First-principles data

potassium niobate (space group R3m) by hybrid DFT (HSE06) -> computed band gap 3.9 eV
ZrTe3 (space group Cmcm) by vdW-DF3-opt2 -> net magnetic moment 0.0 μB/atom
matlockite-type strontium fluorobromide (space group P4/nmm) by r²SCAN, at 300 K with vibrations -> volume at 300 K with vibrations by r2SCAN 22.47 Å³ per atom
K2NbOBr4 (space group P4mm) by r²SCAN+rVV10 -> volume 29 Å³/atom
RhTeCl (space group Pmmn) by r²SCAN+rVV10 -> density 6.33 g/cm³, energy above competing phases 56 meV/atom, cohesive energy 3.86 eV/atom, states at Fermi level 0.20 per eV per atom
lead nickel oxide PbNi3O6 (space group R3) by r²SCAN+U -> holes' least distance to the next band, among the states near their edge 0.00 eV, hole mass in the lightest direction 3.33 mₑ, hole mass in the heaviest direction 3.91 mₑ, holes' distance to the next band at their edge 0.04 eV, distance from the electrons' edge to the other spin's 0.54 eV, distance from the holes' edge to the other spin's 0.04 eV
potassium yttrium sulfide KY2S3 (space group P-3m1) by r²SCAN+rVV10, for the best-conducting or the mean polarisation -> photon energy at which transitions between bands give an ε2 of 1 for the best-conducting or the mean polarisation 1.42 eV, energy of the lowest plasmon for the best-conducting or the mean polarisation 1.38 eV
TiNbC2 (space group R-3m) by DFT-PBEsol -> net magnetic moment 0.0 μB/atom
scandium tungsten nitride Sc2WN4 (space group Fd-3m), temperature: 300, grain: 50 by Boltzmann equation in r²SCAN -> mean lattice thermal conductivity at 300 K by the Boltzmann equation in r2SCAN 19.19 W/(m K), lattice thermal conductivity in r2SCAN at 300 K in grains of 50 nm 6.7 W/(m K)
fluorite-type ScH2 (space group Fm-3m) by PBEsol, at 300 K with vibrations -> volume at 300 K with vibrations by PBEsol 9.10 Å³ per atom; vs experiment: volume 9.12 Å³/atom (diffraction)
LiAgTe (space group F-43m) by hybrid DFT (HSE06) -> computed least direct gap 1.61 eV, density 5.56 g/cm³, energy above competing phases -16 meV/atom
K2BeB2O5 (space group C2) by DFT (r2SCAN) -> formation energy -2.5 eV/atom
barium zirconium selenide Ba2ZrSe4 (space group I4/mmm) by r²SCAN+rVV10 -> density 5.18 g/cm³, energy above competing phases 47 meV/atom, cohesive energy 5.08 eV/atom
Sc4Zr4Pt7Cu (space group P4/mmm), no spin by DFT (r2SCAN) -> density 11.26 g/cm³, cohesive energy 6.21 eV/atom, states at Fermi level 0.723 per eV per atom
SrMg2Sb2 (space group P-3m1) by r²SCAN, of the electrons alone, at long wavelengths -> birefringence 0.012, refractive index 2.912
barium zinc tin sulfide BaZnSnS4 (space group I-4) by DFT (r2SCAN) -> hole mass in the heaviest direction 2.48 mₑ, density-of-states mass of the holes 1.81 mₑ, holes' distance to the next band at their edge 0.61 eV, holes' least distance to the next band, among the states near their edge 0.47 eV, ratio of the heavier carrier's mean mass to the lighter one's 3.39, mean mass of the heavier carrier 1.79 mₑ
KSbTe (space group P4/nmm) by r²SCAN+rVV10 -> density 4.48 g/cm³, energy above competing phases 263 meV/atom, cohesive energy 2.53 eV/atom, states at Fermi level 0.33 per eV per atom
TlICl (space group I4/mmm) by DFT (r2SCAN) -> electronic permittivity 5.04
lithium cobalt aluminum oxide LiCo2AlO4 (space group Pmn2_1) by r²SCAN+U -> density 4.06 g/cm³, energy above competing phases 19 meV/atom
SiTe (space group Cmc21) by hybrid DFT (HSE06) -> computed least direct gap 1.08 eV
thorium osmium phosphide ThOsP (space group I4_1md) by DFT (r2SCAN) -> density 12.51 g/cm³, energy above competing phases 200 meV/atom, cohesive energy 6.78 eV/atom, states at Fermi level 0.75 per eV per atom
K2NaB3F12 (space group P2_13) by a learned potential, on a structure that the potential relaxed and DFT didn't -> volume by a learned potential, on a structure that it relaxed and DFT didn't 15.80 Å³ per atom
CaHg2 (space group P6/mmm) by DFT-PBEsol -> phonon-limited resistivity at 300 K along the best direction 18.57 μΩ cm, ratio of the highest to the lowest resistivity by direction 1.81, resistivity at 300 K of a square wire 8 nm wide 27.8 μΩ cm
intermetallic CaMgIn4 (space group P4/mmm) by DFT (r2SCAN) -> formation energy -0.3 eV/atom